manganese iridium nitride MnIr₇N₁₆ (space group P1, No. 1)
functional: r2SCAN
magnetization M: 0.00 μB per atom

lanthanum gallium oxide La₃GaO₆ (space group Cmc2₁, No. 36), interstitial beryllium
functional: r2SCAN, against HSE06's band edges
E_C − E_D: 1.68 eV
depth of the deepest CTL from the closest band edge: 1.68 eV

cadmium zinc oxide CdZn₂O₃ (space group Cmc2₁, No. 36)
functional: r2SCAN+rVV10
enthalpy of formation: -1.51 eV per atom

lithium gold sulfide Li₃AuS₂ (space group Ibam, No. 72), (112) face
functional: r2SCAN+rVV10
surface energy per unit area: 0.60 J m⁻²

lithium manganese oxide LiMn₂O₃ (space group P1, No. 1), neutral oxygen vacancy, under oxygen-rich conditions
functional: r2SCAN+U
energy of formation: 3.72 eV

thallium tungsten oxide Tl₆WO₁₂ (space group R-3, No. 148)
functional: r2SCAN+rVV10
calculated density: 10.40 g cm⁻³
E_hull (compound itself excluded from the hull): -14 meV/atom
cohesive energy: 4.16 eV per atom

SrAg₈Al₄ intermetallic (space group I4/mmm, No. 139)
functional: r2SCAN
cell volume per atom: 19.0 Å3/atom

URb₂Si₄O₁₂(010) slab (space group P-1, No. 2)
functional: HSE06, as a correction to r2SCAN+rVV10
HSE06 ionisation potential (IP): 7.38 eV
EA (HSE06): 2.54 eV

magnesium nickel oxide Mg₂NiO₃ (space group C2/m, No. 12)
functional: r2SCAN+U+rVV10
calculated smallest valence-to-conduction band separation at the same k-point: 4.19 eV

Ti₂Gd₂O₇ pyrochlore, U: 5, valence: 3
functional: r2SCAN+U, with Gd³⁺ and U = 5 eV
highest filled 4f level in r2SCAN+U: -5.2 eV
bottom of the unoccupied 4f states (r2SCAN+U): 6.6 eV

manganese zirconium tungsten nitride MnZr₂₄W₇N₄₈ (space group Cm, No. 8), (021) face
functional: r2SCAN
surface energy per unit area: 1.01 J m⁻²

1T-TaS2 (space group P-3m1)
functional: r2SCAN
enthalpy of formation: -1.18 eV per atom
experiment: TaS2 (P63/mmc): formation enthalpy -354 kJ/mol (powder, Kubaschewski's thermochemical tables)

ZnSn₇S₈C₈N₈F₈ (space group Cm, No. 8)
functional: r2SCAN+rVV10
cell volume per atom: 18.9 Å3/atom

Ti5Pd (space group Cmmm)
functional: r2SCAN+rVV10
calculated density: 5.82 g cm⁻³
E_hull (compound itself excluded from the hull): 50 meV/atom
cohesive energy: 5.02 eV per atom
electronic density of states at the Fermi level N(E_F): 0.93 per eV per atom

zirconium copper oxide Zr₄CuO₂ (space group R-3m, No. 166)
functional: r2SCAN
calculated density: 6.98 g cm⁻³
E_hull (compound itself excluded from the hull): 201 meV/atom
cohesive energy: 6.17 eV per atom
electronic density of states at the Fermi level N(E_F): 0.38 per eV per atom

platinum zinc silicide Pt₅ZnSi (space group P4/mmm, No. 123), (001) face
functional: r2SCAN
surface energy per unit area: 1.73 J m⁻²

Dy₃Cu₄Sn₄ intermetallic (space group Immm, No. 71), (011) face
functional: r2SCAN
remark: on (011), C next to Dy, H to Dy and Sn
DFT-r2SCAN reaction barrier for CH₄ dissociation from the adsorbed molecular precursor: 1.51 eV
r2SCAN activation energy for CH₄ dissociation from the gas phase: 1.198 eV
r²SCAN co-adsorption energy of adjacent CH₄ fragments: 0.89 eV
transition-state energy E_TS for dissociative adsorption of CH₄ (r²SCAN): 1.20 eV

tantalum silicide Ta₃Si₄ (space group I4/mmm, No. 139)
functional: r2SCAN
average energy of a set of vacancies: 2.77 eV

cubic WNa₂O₄
functional: r2SCAN+rVV10
vertical energy gap from the conduction band edge to the next band up: 0.13 eV
minimum energy spacing between the highest and second-highest valence bands near the band edge: 0.00 eV
m_h* along the lightest direction: 6.86 m₀
maximum eigenvalue of the hole effective-mass tensor: 6.86 m₀
absolute VBM offset between spin channels: 0.00 eV
energy separation to the next band at the valence band maximum: 0.00 eV

LiCuO (space group I4/mmm), (110) surface
functional: r2SCAN
IP: 3.86 eV

potassium copper palladium selenide KCuPdSe₅ (space group P2₁/m, No. 11), (20-3) face
functional: r2SCAN
surface energy per unit area: 0.35 J m⁻²

lanthanum zinc oxide La₂Zn₂O₅ (space group Pnma, No. 62)
functional: r2SCAN, of the electrons alone, at long wavelengths
double refraction: 0.030
index of refraction: 2.105

Hf5Si4 (space group P41212)
functional: SCAN
enthalpy of formation: -0.79 eV per atom

ZnMg₂Se₂S (space group P2₁, No. 4)
functional: r2SCAN+rVV10
⟨γ⟩_Wulff: 0.65 J m⁻²
fraction of the Wulff shape covered by the predominant {hkl} family: 16 %
Wulff shape flatness: 1.019
E_form (5 nm NP): -1.166 eV per atom